Computed values

CaLaPd [Cmcm] / SevenNet-l3i5 (machine-learned potential) (remark: without LO-TO splitting) / maximum zone-center phonon frequency (no LO-TO splitting) 154 1/cm
MnFe5 [F-43m], at 5 GPa / HSE (remark: doubtful: the run may have ended in a false, metastable or unconverged electronic or spin state; without LO-TO splitting) / maximum zone-center phonon frequency (no LO-TO splitting) 352 1/cm
Pb4ZnSe2Te3 [R3m, No. 160] / GGA-PBEsol (remark: without LO-TO splitting) / maximum zone-center phonon frequency (no LO-TO splitting) 140 1/cm
BeZnSeTe [R3m, No. 160] / r²SCAN (remark: without LO-TO splitting) / maximum zone-center phonon frequency (no LO-TO splitting) 508 1/cm
Hg2SSe [P3m1, No. 156] / PET-OMat-S (machine-learned potential) (remark: without LO-TO splitting) / maximum zone-center phonon frequency (no LO-TO splitting) 223 1/cm
SrZnCu2As2 [P-3m1, No. 164] / r²SCAN (remark: without LO-TO splitting) / maximum zone-center phonon frequency (no LO-TO splitting) 185 1/cm
Mn2CoZn [P4mm, No. 99], +1.5% biaxial strain in the (100) plane / GGA-PBEsol (remark: doubtful; without LO-TO splitting) / maximum zone-center phonon frequency (no LO-TO splitting) 268 1/cm
InVO4-III, -0.8% uniaxial strain along [100] / r²SCAN (remark: without LO-TO splitting) / maximum zone-center phonon frequency (no LO-TO splitting) 943 1/cm [observed: unstrained InVO4 (Cmcm): highest zone-centre phonon = 918 cm⁻¹ (Raman)]
YNi2GeP [I4mm, No. 107] / GGA-PBEsol (remark: without LO-TO splitting) / maximum zone-center phonon frequency (no LO-TO splitting) 344 1/cm
MgRhCuSn [F-43m, No. 216] / BEEF-vdW (remark: without LO-TO splitting) / maximum zone-center phonon frequency (no LO-TO splitting) 251 1/cm
Al2SnSe [I-42d, No. 122], +2% biaxial strain in the (110) plane / GGA-PBEsol (remark: without LO-TO splitting) / maximum zone-center phonon frequency (no LO-TO splitting) 329 1/cm
SnGeSi [C2/m], -1.6% biaxial strain in the (100) plane / GFN1-xTB (tight binding) (remark: without LO-TO splitting) / maximum zone-center phonon frequency (no LO-TO splitting) 472 1/cm
Cu2SnS3 [Imm2, No. 44], -1% biaxial strain in the (001) plane / r²SCAN (remark: without LO-TO splitting) / maximum zone-center phonon frequency (no LO-TO splitting) 355 1/cm
Sc4Sb3S [Cmmm, No. 65], on the lattice of Sc4As3S / r²SCAN (remark: without LO-TO splitting) / maximum zone-center phonon frequency (no LO-TO splitting) 336 1/cm
CaCo2SiPb [I4mm, No. 107] / HISS (remark: without LO-TO splitting) / maximum zone-center phonon frequency (no LO-TO splitting) 429 1/cm
SrMo2Si2C [P4/mmm, No. 123], +2.4% shear strain between [100] and [001] / GGA-PBEsol (remark: without LO-TO splitting) / maximum zone-center phonon frequency (no LO-TO splitting) 574 1/cm
ClF [P2_1/c, No. 14] / r2SCAN+D3(BJ) (remark: without LO-TO splitting) / maximum zone-center phonon frequency (no LO-TO splitting) 692 1/cm
YZn [Cmcm, No. 63], on the lattice of YAl / GGA-PBEsol (remark: without LO-TO splitting) / maximum zone-center phonon frequency (no LO-TO splitting) 176 1/cm
cubic perovskite CaTiO3 / HISS (remark: without LO-TO splitting) / maximum zone-center phonon frequency (no LO-TO splitting) 606 1/cm
BaCdPt2In [F222] / GGA-PBEsol (remark: doubtful: it relaxed to a cell whose proportions differ from the given one's by over 8%; without LO-TO splitting) / maximum zone-center phonon frequency (no LO-TO splitting) 146 1/cm
La2In2O2Se3S [Pmc21] / GGA-PBEsol (remark: without LO-TO splitting) / maximum zone-center phonon frequency (no LO-TO splitting) 538 1/cm
LaCuSi [P6_3/mmc, No. 194], -4.5% uniaxial strain along [11-20], other dimensions held / PET-OMat-S (machine-learned potential) (remark: without LO-TO splitting) / maximum zone-center phonon frequency (no LO-TO splitting) 314 1/cm
Be2HgZn3Te6 [P3m1, No. 156] / MACE-MPA-0 (machine-learned potential) (remark: without LO-TO splitting) / maximum zone-center phonon frequency (no LO-TO splitting) 476 1/cm
Au2AgZn [P4/mmm], at 6 GPa / PET-OMat-S (machine-learned potential) (remark: without LO-TO splitting) / maximum zone-center phonon frequency (no LO-TO splitting) 180 1/cm